{"compound": "hexagonal TiMg₃B₈", "space_group": "P6/mmm, No. 191", "method": "GGA-PBEsol", "bulk modulus K [GPa]": 176}
{"compound": "Cs3RbBr4", "space_group": "Pm-3m", "method": "GGA-PBEsol", "bulk modulus K [GPa]": 13}
{"compound": "ullmannite (nickel antimony sulfide)", "method": "PET-OMAD-S (machine-learned potential)", "bulk modulus K [GPa]": 108}
{"compound": "HgZnSeTe", "space_group": "R3m", "method": "PET-OMAD-S (machine-learned potential)", "bulk modulus K [GPa]": 47}
{"compound": "trigonal Al₂InP₂As", "space_group": "P3m1, No. 156", "method": "GFN1-xTB (tight binding)", "bulk modulus K [GPa]": 68}
{"compound": "scheelite-type BaMoO4", "space_group": "I41/a", "method": "GGA-PBEsol", "bulk modulus K [GPa]": 63, "measured": "bulk modulus = 56 GPa (scheelite, high-pressure synchrotron powder X-ray diffraction)"}
{"compound": "RbCl", "space_group": "Pm-3m", "method": "GGA-PBE", "bulk modulus K [GPa]": 17, "measured": "bulk modulus = 18.2 GPa (CsCl structure, high-pressure phase, equation-of-state fit extrapolated to zero pressure, high-pressure X-ray diffraction)"}
{"compound": "double perovskite InNaCs₂F₆", "method": "PET-OMAD-S (machine-learned potential)", "bulk modulus K [GPa]": 37}
{"compound": "TaTiC2", "space_group": "P4/mmm", "method": "GGA-PBEsol", "bulk modulus K [GPa]": 308}
{"compound": "tetragonal RuWN", "space_group": "P4/nmm, No. 129", "method": "GGA-PBEsol", "bulk modulus K [GPa]": 357}
{"compound": "rhombohedral ordered In₀.₅Ga₀.₅P₀.₅As₀.₅", "space_group": "R3m, No. 160", "method": "PET-OMAD-S (machine-learned potential)", "bulk modulus K [GPa]": 63}
{"compound": "KNaTe", "space_group": "P4/nmm", "method": "PET-OMAD-S (machine-learned potential)", "bulk modulus K [GPa]": 16}
{"compound": "Mg3CdO4", "space_group": "Pm-3m", "method": "GGA-PBEsol", "bulk modulus K [GPa]": 155}
{"compound": "tetragonal ordered Mg₀.₅Zn₀.₅O", "space_group": "P4/mmm, No. 123", "system": "under biaxial strain of +2.4% in the (001) plane", "method": "GGA-PBEsol", "bulk modulus K [GPa]": 152}
{"compound": "tetragonal Co₂YSi₂", "space_group": "I4/mmm, No. 139", "method": "PET-OMAD-S (machine-learned potential)", "bulk modulus K [GPa]": 149}
{"compound": "silicon", "system": "at 2 GPa", "method": "GGA-PBE", "bulk modulus K [GPa]": 97, "measured": "Si (diamond, Fd-3m) at ambient pressure: bulk modulus = 99 GPa"}